Calculated properties

MgCdGe2P3As [P1] (+3% uniaxial strain along [010]) was studied in B1WC, where its calculated electronic band gap equals 1.77 eV. orthorhombic B2CoMn3 [#42] was studied in r²SCAN-L, where its total magnetic moment per atom equals 1.05 μB/atom. In experiments on unstrained TaSe2 (P63/mmc), the volume is 21.58 Å³/atom (diffraction). TaSe2 [P-6m2] (-1% biaxial strain in the (0001) plane) was studied in r²SCAN+D3(BJ), where its mean atomic volume equals 21.7 Å^3/atom. orthorhombic AuBTi [#63] was studied in r2SCAN (remark: without LO-TO splitting), where its ω_max(Γ) equals 838 cm-1. Within PBEsol, monoclinic InTi [#11] (remark: doubtful: it relaxed to a cell whose proportions differ from the given one's by over 8%) is found to have a room-temperature resistivity of 36.0 μΩ cm. Within PET-OMat-S (machine-learned potential), L12 Pt3V (+2% uniaxial strain along [111], other dimensions held) is found to have a strain energy of 6.828 meV/atom and a uniaxial stress σ (positive in tension) of 7.247 GPa. Within HISS, monoclinic CdMgS3TeZn2 [#8] is found to have a calculated electronic band gap of 2.56 eV. tetragonal BO4V [#141] was studied in DSH, where its calculated electronic band gap equals 2.62 eV.